Simulation summary

When hexagonal ScMg2Se3F in P-6m2 is calculated with DFT (PBEsol), the density is 4.582 g/cm³, the mean distance to the nearest neighbour is 2.551 Å, the lattice constant a is 3.788 Å, the lattice constant c is 10.19 Å and the mean distance from the Mg site to its 6 nearest neighbours is 2.703 Å.
When rhombohedral HfCu in R-3m is calculated with DFT (PBEsol), the density is 11.63 g/cm³, the mean distance to the nearest neighbour is 2.746 Å, the lattice constant a is 3.091 Å, the lattice constant c is 12.53 Å and the shortest distance from Cu to another atom is 2.746 Å.
In the lab, CuAl (body-centered orthorhombic) shows a density of 5.13 g/cm³. We ran DFT (PBEsol) on cubic CuAl in Pm-3m and found that its density is 5.808 g/cm³, its mean distance to the nearest neighbour is 2.562 Å, its lattice constant a is 2.958 Å and its mean distance from the Cu site to its 8 nearest neighbours is 2.562 Å.
We ran DFT (PBE) on BaMgPt6O8 in Pm-3 and found that its density is 11.92 g/cm³, its mean distance to the nearest neighbour is 2.146 Å, its lattice constant a is 5.881 Å and its mean distance from the Ba site to its 8 nearest neighbours is 2.773 Å.
When trigonal Cd3BeS2Se2 in P3m1 is calculated with DFT (PBE), the density is 4.795 g/cm³, the mean distance to the nearest neighbour is 2.445 Å, the lattice constant a is 4.084 Å, the lattice constant c is 13.62 Å and the mean distance from the Be site to its 4 nearest neighbours is 2.389 Å.
When trigonal Li2F in P-3m1 is calculated with DFT (PBE), the density is 1.485 g/cm³, the mean distance to the nearest neighbour is 2.043 Å, the lattice constant a is 2.894 Å, the lattice constant c is 5.069 Å and the mean distance from the Li site to its 3 nearest neighbours is 2.043 Å.
We ran DFT (PBE) on tetragonal Sr2FeOsO6 in P4/mmm (ordered P4/mmm structure with 67% unlike-atom pairs) and found that its density is 6.931 g/cm³ and its mean distance to the nearest neighbour is 2.122 Å.
We ran DFT (PBE) on PbCaRu2O6 in I-42m and found that its density is 7.444 g/cm³, its mean distance to the nearest neighbour is 2.102 Å, its lattice constant a is 5.506 Å, its lattice constant c is 8.027 Å and its mean distance from the Pb site to its 8 nearest neighbours is 2.652 Å.
When VGeSi in F222 is calculated with DFT (r2SCAN), the density is 6.223 g/cm³, the mean distance to the nearest neighbour is 2.501 Å, the lattice constant a is 4.638 Å, the lattice constant b is 8.232 Å, the lattice constant c is 8.480 Å and the mean distance from the V site to its 10 nearest neighbours is 2.636 Å.
In the lab, SrF2 (Fm-3m) shows a density of 4.24 g/cm³ (fluorite) and a = 5.79 Å (fluorite). We ran DFT (PBEsol) on cubic SrF2 in Fm-3m and found that its density is 4.372 g/cm³, its mean distance to the nearest neighbour is 2.493 Å, its lattice constant a is 5.757 Å and its mean distance from the Sr site to its 8 nearest neighbours is 2.493 Å.
Experimentally, MnBi (NiAs type, P63/mmc) has a density of 9040 kg/m³. We ran DFT (PBEsol) on MnBi in Cmcm and found that its density is 10.08 g/cm³, its mean distance to the nearest neighbour is 2.815 Å, its lattice constant a is 4.221 Å, its lattice constant b is 7.318 Å, its lattice constant c is 5.629 Å and its mean distance from the Bi site to its 8 nearest neighbours is 3.042 Å.
In experiments on AlAsO4 (P3221), the density is 3.36 g/cm³ (trigonal, 293 K, X-ray density) and a = 5.04, c = 11.24 Å (hexagonal). We ran DFT (PBEsol) on trigonal AlAsO4 in P3221 and found that its density is 3.304 g/cm³, its mean distance to the nearest neighbour is 1.706 Å, its lattice constant a is 5.050 Å, its lattice constant c is 11.33 Å and its mean distance from the As site to its 4 nearest neighbours is 1.697 Å.
We ran DFT (PBE) on monoclinic Ta3SbO10 in Pm and found that its density is 6.921 g/cm³, its mean distance to the nearest neighbour is 1.943 Å, its lattice constant a is 3.882 Å, its lattice constant b is 3.877 Å, its lattice constant c is 13.15 Å and its β of the conventional cell is 90.71 °.
When orthorhombic Pb2BiNbO6 in Pmm2 is calculated with DFT (PBEsol), the density is 8.069 g/cm³, the mean distance to the nearest neighbour is 2.078 Å, the lattice constant a is 3.904 Å, the lattice constant b is 7.921 Å, the lattice constant c is 5.405 Å and the mean distance from the Bi site to its first shell of neighbours is 2.220 Å.
We ran DFT (LDA) on hexagonal VTiGe2 in P-6m2 and found that its density is 7.010 g/cm³, its mean distance to the nearest neighbour is 2.589 Å, its lattice constant a is 2.871 Å, its lattice constant c is 8.098 Å and its mean distance from the V site to its 12 nearest neighbours is 2.716 Å.
We ran DFT (PBEsol) on rhombohedral Cs2HgS2O6 in R-3m and found that its density is 5.328 g/cm³, its mean distance to the nearest neighbour is 1.909 Å, its lattice constant a is 5.699 Å, its lattice constant c is 20.82 Å and its mean distance from the Hg site to its 6 nearest neighbours is 2.413 Å.